ZrSiC₂ (space group P3m1) by PBE => computed band gap 0.62 eV
PtNiGeSi (space group Pmn2₁), +1.5% uniaxial strain along [010] by LDA => volume 13.9 Å³/atom
tetragonal bismuth oxide bromide (space group P4/nmm) by PBE+D3(BJ) => volume 20.9 Å³/atom; vs expt.: volume 20.64 Å³/atom (diffraction)
Al₃PAs₂ (space group Imm2), on the lattice of Ga3PAs2 by PBEsol => computed band gap 1.28 eV